Calculated properties

HfSn₃S₇Te in P3m1, scandium atom occupying a hafnium lattice site, 1-in-4 replacement by HISS → electronic density of states near the Fermi level (within about 0.4 eV) 0.122 states/eV per atom
Ti₄CrCN₄ in R3̄m by r2SCAN+rVV10 → electronic density of states near the Fermi level (within about 0.4 eV) 0.352 states/eV per atom, spin polarization near the Fermi level -12.95 %, maximum spin magnetic moment on a single atom 2.325 Bohr magnetons
Pt2BiSe3 in R-3m, Sn substituting for Bi, 1 in 4 by rVV10 → electronic density of states near the Fermi level (within about 0.4 eV) 0.456 states/eV per atom
ordered Mo₀.₅W₂.₅Al₄ in Cmmm by MS-PBEl → electronic density of states near the Fermi level (within about 0.4 eV) 0.675 states/eV per atom
AuHf in P4/nmm, neutral hydrogen interstitial, 32 atoms/cell by r²SCAN → electronic density of states near the Fermi level (within about 0.4 eV) 0.427 states/eV per atom
Ti₂AlN in R3m, vanadium atom occupying a titanium lattice site (site 2 of 2), 1-in-14 replacement by GGA-PBEsol → electronic density of states near the Fermi level (within about 0.4 eV) 0.444 states/eV per atom
RuPt₂NiAl₄ in I4/mmm by r2SCAN+rVV10 → electronic density of states near the Fermi level (within about 0.4 eV) 0.320 states/eV per atom
Ta2PtAl3 in R-3m, neutral Pt vacancy, 24-atom cell by GGA-PBEsol → electronic density of states near the Fermi level (within about 0.4 eV) 0.521 states/eV per atom
Y4Pd3Cu in Pmm2 by HSE12s → electronic density of states near the Fermi level (within about 0.4 eV) 0.578 states/eV per atom
PtCuAl6 in Pmmm, Au substituting for Pt, 16.7% Au by HSE06 → electronic density of states near the Fermi level (within about 0.4 eV) 0.286 states/eV per atom
TaNb₂Rh₃ in P4/mmm, tungsten atom occupying a tantalum lattice site, 1-in-4 replacement by GGA-PBEsol → electronic density of states near the Fermi level (within about 0.4 eV) 0.773 states/eV per atom
Ca₃Au₂Ga₇ in C2/m, scandium atom occupying a calcium lattice site (16-fold site), 1-in-9 replacement by r²SCAN → electronic density of states near the Fermi level (within about 0.4 eV) 0.335 states/eV per atom
Ca₄YSe₅ in I4/mmm by r²SCAN → electronic density of states near the Fermi level (within about 0.4 eV) 0.177 states/eV per atom
TiIrAu in C2/m by BLYP → electronic density of states near the Fermi level (within about 0.4 eV) 0.640 states/eV per atom
RuCo₅Al₆ in C2/m, nickel atom occupying a cobalt lattice site (site 1 of 3), 1-in-15 replacement by HSEsol → electronic density of states near the Fermi level (within about 0.4 eV) 0.128 states/eV per atom
Zr2MnCu in P4/mmm, Re substituting for Mn, 1 in 8 by HSE06 → electronic density of states near the Fermi level (within about 0.4 eV) 0.633 states/eV per atom
Pd2NiTe6 in P-31m by HSEsol → electronic density of states near the Fermi level (within about 0.4 eV) 0.373 states/eV per atom
Ca₂ScPd₃As₄ in P4̄m2 by r²SCAN → electronic density of states near the Fermi level (within about 0.4 eV) 0.365 states/eV per atom
Ru₆Pt in C2/m by GGA-PBEsol → electronic density of states near the Fermi level (within about 0.4 eV) 1.011 states/eV per atom
InAl5N4P2 in Cm, neutral Al vacancy (site 1 of 5), 36-atom cell by HSE12 → electronic density of states near the Fermi level (within about 0.4 eV) 0.034 states/eV per atom
Ta₃Mo in P4/nmm, neutral molybdenum vacancy, 32 atoms/cell by optB88-vdW → electronic density of states near the Fermi level (within about 0.4 eV) 1.049 states/eV per atom
CrPd₃ in Fmmm by GGA-PBEsol → electronic density of states near the Fermi level (within about 0.4 eV) 1.123 states/eV per atom, maximum spin magnetic moment on a single atom 2.939 Bohr magnetons
δ-AuSn in P6₃/mmc, silver atom occupying a gold lattice site, x_Ag = 6.25% by GGA-PBEsol → electronic density of states near the Fermi level (within about 0.4 eV) 0.334 states/eV per atom
Sc₃MoN₄ in P2/c, neutral scandium vacancy (site 2 of 3), 32 atoms/cell by r²SCAN → electronic density of states near the Fermi level (within about 0.4 eV) 0.207 states/eV per atom
Rh₂CoSb in I4/mmm by GGA-PBEsol → electronic density of states near the Fermi level (within about 0.4 eV) 0.801 states/eV per atom, spin polarization near the Fermi level -38.84 %, maximum spin magnetic moment on a single atom 1.601 Bohr magnetons; vs experiment: ordered moment = 1.95 μB (single crystal, for Co, 25 K, XMCD sum rules)
YAgIn₅ in P4/mmm, aluminum atom occupying an indium lattice site (12-fold site), x_Al = 10% by optPBE-vdW → electronic density of states near the Fermi level (within about 0.4 eV) 0.416 states/eV per atom
rock-salt cadmium oxide, carbon atom occupying an oxygen lattice site, 1-in-16 replacement by r²SCAN (remark: doubtful: the average over energy may be far from the value at the Fermi level itself, and can even change the other way) → electronic density of states near the Fermi level (within about 0.4 eV) 0.251 states/eV per atom
VW₄O₁₂ in I4/mmm, neutral vanadium self-interstitial, 34 atoms/cell by r²SCAN → electronic density of states near the Fermi level (within about 0.4 eV) 0.313 states/eV per atom, spin polarization near the Fermi level 27.98 %, cell spin magnetic moment 8.289 Bohr magnetons, maximum spin magnetic moment on a single atom 2.360 Bohr magnetons
HfRhPtZn in I4̄m2 by rMS-RPBEl → electronic density of states near the Fermi level (within about 0.4 eV) 0.286 states/eV per atom
Ru₄IrCo₅ in P3m1, copper atom occupying a cobalt lattice site (site 1 of 5), x_Cu = 20% by LDA → electronic density of states near the Fermi level (within about 0.4 eV) 1.004 states/eV per atom, spin polarization near the Fermi level -17.37 %, cell spin magnetic moment 5.846 Bohr magnetons, maximum spin magnetic moment on a single atom 1.582 Bohr magnetons
Ti₃V₂Al in Cmmm by WC → electronic density of states near the Fermi level (within about 0.4 eV) 1.578 states/eV per atom
CaAu₆Ge₂ in P4/mmm, palladium atom occupying a gold lattice site (12-fold site), 1-in-24 replacement by GGA-PBEsol → electronic density of states near the Fermi level (within about 0.4 eV) 0.322 states/eV per atom